First-principles data

1. Na2H2S (space group C2/c): r²SCAN volume 14.6 Å^3/atom
2. B5P2As2Sb (space group R3m, no. 160): HISS volume 13.4 Å^3/atom
3. ordered Sc0.5Al0.5N (space group P4/mmm, no. 123), at 2 GPa: MACE-MPA-0+D3(BJ) (machine-learned potential) volume 9.9 Å^3/atom
4. IrSiSe (space group P21/c, no. 14): AM05 volume 17.0 Å^3/atom
5. VRh3 (space group Pm-3m): GGA-PBEsol volume 13.2 Å^3/atom [lab value: volume = 13.66 Å³/atom (diffraction)]
6. ordered AlP0.75As0.25 (space group P-4m2, no. 115): rSCAN volume 21.1 Å^3/atom
7. CsTlZrF6 (space group P312, no. 149): PET-MAD-S 1.6 (machine-learned potential) volume 23.5 Å^3/atom
8. TiTa2VC3 (space group R3m): GGA-PBEsol volume 11.3 Å^3/atom